First-principles data

Formula & Space group & Case & Theory & Remark & Result & measured \\
\hline
GeWO$_5$ & I4mm & at a pressure of 4 GPa & PBE & doubtful & hole mass (harmonic mean over directions) 1.465 m_e & - \\
ordered InTe$_{0.25}$Se$_{0.25}$S$_{0.5}$ & Pm & (001) in-plane biaxial strain of -1.5% & PBEsol & - & longest distance from Te to its first shell of neighbours 2.885 Å; strain normal to the (001) plane 0.711 % & - \\
TlO4I & F-43m & - & SevenNet-l3i5 (machine-learned potential) & without LO-TO splitting & highest zone-center phonon 800 cm-1 & - \\
Li$_2$CoCl$_4$ & Cmmm & (001) in-plane biaxial strain of -3% & PBE & - & lattice constant a 7.090 Å; lattice constant b 9.948 Å; lattice constant c 3.684 Å; density 2.743 g/cm³; mean distance to the nearest neighbour 2.447 Å; shortest distance from Co to its first shell of neighbours 2.408 Å & Li2CoCl4 (low temperature orthorhombic, Cmmm): a = 7.139, b = 10.19, c = 3.594 Å (3.5 K, neutron powder diffraction, on the paper's own axes) \\
Pd5Ge2Si3 & C2/m & - & PBEsol & - & density 8.200 g/cm³; mean distance to the nearest neighbour 2.433 Å; lattice constant a 12.85 Å; lattice constant b 3.881 Å; lattice constant c 6.727 Å; β of the conventional cell 113.1 ° & - \\
ordered Hf$_{0.25}$Ti$_{0.75}$O$_2$ & Immm & (001) in-plane biaxial strain of +2.25% & AM05 & doubtful & electron effective mass 1.03 m_e & - \\
In$_2$O & Pn-3m & - & PBE & - & density of states within about 0.2 eV of the Fermi level 0.545 states/eV per atom & - \\
Mn$_2$Pt$_2$GaBi & R3m & treated as non-magnetic & PBEsol & - & theoretical band gap 0.0 eV & - \\
InAl$_2$Sb$_2$As & Imm2 & - & HSE06@PBE & - & theoretical band gap 1.2 eV & - \\
Fe3SbO7 & R3m & - & CHGNet 0.3.0 (machine-learned potential) & - & lowest optical phonon at the zone centre (negative if imaginary) -40.74 cm⁻¹ & - \\
rhombohedral perovskite LaNiO$_3$ & - & - & r2SCAN & - & lattice constant a 5.430 Å; lattice constant c 13.07 Å; density 7.331 g/cm³; mean distance to the nearest neighbour 2.033 Å & a = 5.452, c = 13.157 Å (295 K, X-ray powder diffraction), density 7.219 g/cm³ (rhombohedral) \\
Ag$_3$CuIn$_4$ & Pmm2 & (001) in-plane biaxial strain of +1.5% & PBE & - & volume 21 Å³/atom & - \\